Simulation summary

crystal	symmetry	system	expt.	method	remark	result
SrCa₅Te₆	C2/m	-	-	HSE06	-	calculated min. direct gap 3.068 eV
Sr₂Cd₃O₅	Immm	on the lattice of Sr2Zn3O5	-	HSE06	doubtful	calculated min. direct gap 1.258 eV
SiBr₄	I-42m	at 1 GPa	-	LDA	-	calculated min. direct gap 3.734 eV
In₂Ga₂P₃Bi	Cmm2	-	-	AK13	-	calculated min. direct gap 0.446 eV
Na₂LaBiTeS₃	Pm	-	-	PBEsol	-	calculated min. direct gap 1.992 eV
B₄PAsSb₂	R3m	+1% uniaxial strain along [11-20]	-	HSE06	-	calculated min. direct gap 1.902 eV; E_strain 1.265 meV/atom; tension-positive uniaxial stress 2.632 GPa
ordered In₀.₂₅Al₀.₇₅P₀.₇₅As₀.₂₅	Pmm2	+0.75% biaxial strain in the (001) plane	-	HSE06	-	calculated min. direct gap 2.224 eV
AgAlSe₂	R-3m	-	AgAlSe2 (I-42d): band gap 2.7 eV (powder, diffuse reflectance)	WC	-	calculated min. direct gap 1.254 eV
RuPSe	P21/c	at 3 GPa	-	HSE06	-	calculated min. direct gap 1.635 eV
AuLiF₆	R-3	-	-	mBJ	-	calculated min. direct gap 3.819 eV
SrSnS₃	Pnma	-	-	PBEsol	-	calculated min. direct gap 0.934 eV
Zn₂HgAsI₃	Pm	+2.4% biaxial strain in the (010) plane	-	sX-LDA	-	calculated min. direct gap 1.297 eV